First-principles data

| compound | symmetry | system | measured | functional | remark | bulk modulus B [GPa] |
|---|---|---|---|---|---|---|
| TiWGe2 | P4mm | - | - | PET-MAD-S 1.6 (machine-learned potential) | - | 150 |
| L12 LuPt3 | Pm-3m, cubic | - | - | DFT (PBEsol) | - | 211 |
| IrAgCu2 | P3m1 | - | - | DFT (PBEsol) | - | 195 |
| 2H-SnS2 | P-3m1 | -1% biaxial strain in the (0001) plane | SnS2 (berndtite, P-3m1): bulk modulus 29 GPa (single crystal, linear P-V fit to 5 GPa, static compression) | PBE+D3(BJ) | - | 38 |
| TaRhCo2 | P4/mmm | - | - | DFT (r2SCAN) | - | 274 |
| silicon carbide | P-6m2, hexagonal | - | SiC (phase not stated): bulk modulus 221 GPa | rev-vdW-DF2 | - | 94 |
| CdBeSSe | P3m1 | - | - | MACE-MPA-0+D3(BJ) (machine-learned potential) | - | 66 |
| sodium yttrium sulfide | R-3m, rhombohedral | - | - | DFT (PBEsol) | - | 49 |
| MgZnO2 | P3m1, trigonal | (0001)-plane biaxial strain: -1% | - | DFT (PBEsol) | - | 138 |
| NbTaMo2 | Fm-3m, cubic | - | - | DFT (r2SCAN) | - | 233 |
| hcp cadmium | P63/mmc, hexagonal | - | bulk modulus 46 GPa | DFT (r2SCAN) | doubtful: it relaxed to a cell whose proportions differ from the given one's by over 8% | 48 |
| TiMoGe2 | P4mm, tetragonal | - | - | DFT (r2SCAN) | - | 161 |
| Al3PAs2 | P3m1, trigonal | - | - | GFN1-xTB (tight binding) | - | 68 |
| Nb4Si2CN | P-3m1, trigonal | - | - | PET-MAD-S 1.6 (machine-learned potential) | - | 209 |
| CsCl-type IrGa | Pm-3m, cubic | - | - | DFT (PBEsol) | - | 245 |
| barium hexafluorotitanate | R-3m, rhombohedral | at the lattice parameters of BaGeF6 | - | PET-OMAD-S (machine-learned potential) | - | 63 |